Computed values

When Sr2Pd in I4/mcm is calculated with GGA-PBEsol, the product of resistivity and electron mean free path in the ab plane is 34.55 10⁻¹⁶ Ω m², the c-axis resistivity–mean free path product is 22.39 10⁻¹⁶ Ω m², the Poisson's ratio νH in the Hill approximation is 0.293, the longitudinal sound velocity vl (polycrystalline) is 3.191 km s⁻¹, the speed of sound (shear waves, polycrystal) is 1.725 km s⁻¹ and the Debye temperature ΘD from the average sound velocity is 180.6 K. We ran GGA-PBEsol on Zn3Pt2Nb in P4/mmm and found that its enthalpy of formation is -0.38 eV/atom. We ran HSE on AlGaLu3N5 in I4mm and found that its min. optical phonon freq. at Γ (imag. as negative) is -253.5 cm-1. When ZnHg3Te4 in R3m (on the lattice of ZnCd3Te4) is calculated with r²SCAN (remark: without LO-TO splitting), the highest optical phonon frequency at Γ is 177 cm-1. We ran PBEsol+D3(BJ) on ZnCu2GeSe3Te in Cm and found that its N(E) within ~0.4 eV of EF is 0.167 states/eV per atom. When CsTiO6Br in P312 (on the lattice of CsTiO6I) is calculated with r2SCAN+D3(BJ), the static relative permittivity is 12.1. When CdO in P63/mmc is calculated with OFR2, the N(E) within ~0.4 eV of EF is 0.277 states/eV per atom. We ran GGA-PBEsol on anti-NiAs-type NbN and found that its V/N is 10.4 Å3/atom. In the lab, NbN (P63/mmc) shows a volume of 10.55 Å³/atom (diffraction).